Calculated properties

At the r2SCAN level, ordered Cd0.8Hg0.2Te [Cm, #8] shows a computed minimum direct band gap of 0.785 eV. Measurements on Cd0.8Hg0.2Te (alloy, F-43m) find a band gap of 1.05 eV (300 K, optical transmission).
At the PBEsol+D3 level, a (010) film of MgCdHgS3 (about 8 Å thick ({100} on the underlying tetragonal axes)) shows a computed minimum direct band gap of 1.564 eV.
At the GW (G0W0 from PBEsol) level, MgLaNO [Pca21] shows a computed minimum direct band gap of 2.470 eV.
According to HSE06, the (11-20) LiN3 surface [R-3m, #166] (4.9 Å thick film) has a computed minimum direct band gap of 5.120 eV.